First-principles data

crystal, symmetry, system, method, remark, computed band gap [eV], lab value
InGaSn2, P4/mmm, -, LDA, doubtful: it relaxed to a cell whose proportions differ from the given one's by over 8%, 0.00, -
CaMgS2, R-3m, -, LDA, -, 2.42, -
WRuIr2, I4/mmm, -, LDA (VWN), -, 0.00, -
Nb2VS3, R32, -, PBEsol, -, 0.00, -
Sr3Fe2O5, Immm, -, HSE06, doubtful, 1.08, -
GaPbIO6, P312, +1% biaxial strain in the (0001) plane, TASK, -, 2.74, -
Au3TaTe4, P-43m, -, CAM-B3LYP, -, 4.16, -
Mg2Zn3, R-3m, -, PBEsol, -, 0.00, -
AuSCl, P-1, -, r2SCAN+D3(BJ), -, 0.48, -
Zr2Ag3, P4/nmm, "biaxial ε∥ = +2%, (100) plane", HSE06, -, 0.00, -
WMo5Pt2, P-4m2, -, LDA, -, 0.00, -
Ir2GaAl, P4/mmm, -, SG4, -, 0.00, -
Zr6GaSi, Pm-3, -, r²SCAN, -, 0.00, -
AuRh3, P-6m2, at the lattice parameters of IrRh3, PBEsol, -, 0.00, -
Sr4BaS5, I4/mmm, -, r2SCANh, -, 3.33, -
AgInCl4, I-4, at 6 GPa, HSE06, doubtful: it relaxed to a cell whose proportions differ from the given one's by over 8%, 3.68, -
SrYScTe4, P2/m, "biaxially strained by +2.4% in the (001) plane, cell otherwise fixed", DD-RSH-CAM, -, 1.69, -
ZnAgAl2, P4/mmm, -, HSE06, -, 0.00, -
CaScLi2Ga2, P-3m1, "biaxial ε∥ = +3%, (0001) plane", HSE06, -, 0.00, -
MgHg2ZnTe4, R3m, -, CAM-B3LYP+SOC, -, 2.57, -
In2Ga2PAs3, P3m1, -, HSE12s, -, 0.59, -
CaMg3Se4, Cm, external pressure of 1 GPa, HSE06, -, 2.68, -
SrMgAsCl, R3m, -, AM05, -, 1.58, -
As2Se3, C2/m, -, HISS, -, 1.28, "As2Se3 (amorphous): optical gap = 1.76 eV (298 K, Tauc gap)"
cubic manganese hexafluorozirconate, -, "biaxial ε∥ = -1%, (001) plane", r2SCAN+rVV10, -, 3.18, -
BeCd4S5, I-4, at 2 GPa, HSE06, -, 2.68, -
Ga4SiO8, C2/m, -, HSE06, -, 4.59, -
PbZnS2, Pmn21, -, SCAN, -, 1.79, -
InGaSb2, P-4m2, "superlattice, 2/2 stacking", r²SCAN, doubtful: the gap is so narrow that the bands may be crossed or inverted, 0.08, "Ga0.5In0.5Sb (alloy, F-43m): band gap = 0.34 eV"
CoInSn4, P4/mmm, at the lattice parameters of CoAuSn4, PBEsol, -, 0.00, -
rhombohedral Ba2BiTaO6, -, external pressure of 15 GPa, DSH, -, 3.93, "Ba2BiTaO6 (R-3): band gap = 3.2 eV (film, 40 nm, optical absorption)"
MgCu2In2S5, Cm, "biaxial ε∥ = +1.5%, (010) plane", LDA, -, 0.00, -